DFT results

According to GGA-PBE, ordered PdPtCd<sub>4</sub>Mg<sub>0.5</sub>Zn<sub>1.5</sub> [Fmm2, No. 42] has an E<sub>form</sub> of -0.22 eV per atom.
According to BLYP, the Hf<sub>Ta</sub> defect in tantala [Pbam, No. 55] (site fraction 1/8) (remark: doubtful: it includes the strain energy of another functional's geometry) has a ΔE<sub>sub</sub> of 0.69 eV.
At the GFN1-xTB (tight binding) level, SiGe7 [P-43m] shows an average volume per atom of 24.0 Å^3/atom.
According to LDA, a neutral N vacancy (site 2 of 2) in Sc2AlN3 [Immm] (30-atom cell, from the pure elements) (remark: doubtful: it includes the strain energy of another functional's geometry) has a formation energy E<sub>f</sub> of 3.91 eV.
According to GGA-PBEsol, the (11-20) surface of In4GaP2As3 [R3m] (6.3 Å film) has a mean nearest-neighbour distance of 2.528 angstrom, a slab thickness d between the centres of the outermost atoms of 4.879 angstrom and a shortest interatomic distance of 2.357 angstrom.
According to GGA-PBEsol, the (100) surface of HfSnO4 [Cmmm] (6.8 Å film) has a surface energy γ of 0.89 J/m^2.
According to GGA-PBEsol, a (110)-oriented tin disulfide surface [I-42d, No. 122] (13.6 Å thick film) has a valence band maximum below the vacuum level of 6.49 eV. Experimentally, SnS2 (P-3m1) has an ionisation energy of 6.54 eV.
According to GGA-PBEsol, a (110)-oriented NiCu surface [C2/m, No. 12] (7.1 Å thick film) has a surface energy γ of 2.48 J/m^2.
According to vdW-DF2, a neutral Ge vacancy (site 3 of 5) in SnSi4Ge5 [Cm] (30-atom cell, from the pure elements) (remark: doubtful: it includes the strain energy of another functional's geometry) has a formation energy E<sub>f</sub> of -0.41 eV.
According to LDA, a (001)-oriented rock-salt zirconium nitride surface [Fm-3m, No. 225] (6.9 Å thick film) has a density of states N(E) averaged over approximately E<sub>F</sub> ± 0.2 eV of 0.307 states/eV per atom.
At the LDA level, the V<sub>S</sub><sup>×</sup> defect (site 3 of 4) in TaW<sub>2</sub>MoS<sub>8</sub> [P-6m2, No. 187] (supercell size: 36 atoms) shows a density of states N(E) averaged over approximately E<sub>F</sub> ± 0.4 eV of 0.192 states/eV per atom.
At the MACE-MPA-0 (machine-learned potential) level, rhombohedral LAO shows an E<sub>form</sub> of -3.47 eV per atom. In the lab, LaAlO3 (R-3c) shows a formation enthalpy of -3588 kJ/mol for La2Al2O6 (298 K).
At the AM05 level, a (10-10)-oriented NiAs-type magnesium telluride surface [P6<sub>3</sub>/mmc, No. 194] (18.3 Å thick film) shows an electron affinity (EA) of 4.40 eV.
At the r2SCAN+D4 level, a two-dimensional structure of ordered InTe<sub>0.25</sub>Se<sub>0.25</sub>S<sub>0.5</sub> [Pm, No. 6] (2-layer) (remark: doubtful) shows an electron affinity (EA) of 4.78 eV.
At the GGA-PBE level, a (001) film of InTe (about 9 Å thick, with Zn for the outermost In) shows a density of states N(E) averaged over approximately E<sub>F</sub> ± 0.2 eV of 0.337 states/eV per atom.
At the GGA-PBE level, the P<sub>As</sub> defect in LiAsSe<sub>2</sub> [C2/m, No. 12] (site fraction 1/8) (remark: doubtful: it includes the strain energy of another functional's geometry) shows a ΔE<sub>sub</sub> of 0.21 eV.
At the r²SCAN level, the N<sub>O</sub> defect in rutile-type ruthenium(IV) oxide (site fraction 1/16) shows a ΔE<sub>sub</sub> of 2.56 eV.
According to GGA-PBEsol, the (001) surface of WC [Cmcm] (5.9 Å film) has a density of states N(E) averaged over approximately E<sub>F</sub> ± 0.2 eV of 0.495 states/eV per atom.
At the MS2 level, ordered Ge<sub>0.5</sub>Sn<sub>0.25</sub>Si<sub>0.25</sub>O<sub>2</sub> [P-1, No. 2] shows a harmonic mean of the directional hole effective masses of 1.401 m₀.
According to GGA-PBEsol, titanium nitride has a density of states N(E) averaged over approximately E<sub>F</sub> ± 0.2 eV of 0.404 states/eV per atom and a mean Fermi speed of 7.331 10⁵ m/s.
At the r²SCAN level, a (001)-oriented Ti<sub>2</sub>Cu surface [I4/mmm, No. 139] (10.6 Å thick film) shows a surface energy γ of 2.83 J/m^2.
According to GGA-PBE, the (001) surface of WGeSi [Cmcm] (7.0 Å film) has a surface energy γ of 1.84 J/m^2.
According to GGA-PBEsol, the V<sub>O</sub><sup>×</sup> defect (site 4 of 4) in Zn<sub>3</sub>Ta<sub>2</sub>O<sub>8</sub> [C2/c, No. 15] (supercell size: 26 atoms) has an average nearest-neighbor outward relaxation at the defect site of -0.149 angstrom and a largest host-atom relaxation distance of 0.559 angstrom.
According to GGA-PBE, ordered K<sub>0.5</sub>Li<sub>0.5</sub>Ta<sub>0.5</sub>Nb<sub>0.5</sub>O<sub>3</sub> [R3, No. 146] has an average volume per atom of 12.9 Å^3/atom.
According to optB88-vdW, the Bi<sub>Mo</sub> defect (site 2 of 2) in NbMo<sub>3</sub>Se<sub>8</sub> [Imm2, No. 44] (site fraction 1/6) (remark: doubtful: it includes the strain energy of another functional's geometry) has a ΔE<sub>sub</sub> of 3.87 eV.
According to GGA-PBEsol, ordered CeP<sub>0.5</sub>As<sub>0.5</sub> [R-3m, No. 166] has a net magnetic moment μ of 0.23 μ_B/atom.
At the optB86b-vdW level, Ge3SnSi2N8 [Pm] shows a conduction-band effective mass of 0.30 m₀.
According to HSEsol, a two-dimensional structure of epsilon-indium monoselenide [P-6m2, No. 187] (3-layer) has a computed energy gap of 1.42 eV. As measured, InSe (P-6m2) has an optical gap of 2.84 eV (film, 1 layer, 300 K, photoluminescence).
At the LDA level, ordered SnS<sub>0.5</sub>Se<sub>0.5</sub> [R-3m, No. 166] shows a computed largest gap near E<sub>F</sub> of 0.223 eV and a computed HOMO-LUMO gap of 0.223 eV.
According to GGA-PBE, a (11-20)-oriented sodium bismuth sulfide surface [R-3m, No. 166] (6.1 Å thick film) has a computed minimum direct energy gap of 0.549 eV. In experiments on NaBiS2 (alloy, Fm-3m), the band gap is 1.4 eV (nanostructure, optical absorption).
At the GGA-PBEsol level, the (11-20) surface of NiPt [R-3m] (8.0 Å film) shows a density of states N(E) averaged over approximately E<sub>F</sub> ± 0.2 eV of 1.685 states/eV per atom, a near-E<sub>F</sub> spin polarization of -57.54 % and a largest atomic spin magnetic moment of 0.896 μB.
According to GGA-PBEsol, the (100) surface of TiZnTe4 [P2/m] (11.8 Å film) has a surface energy γ of 0.08 J/m^2.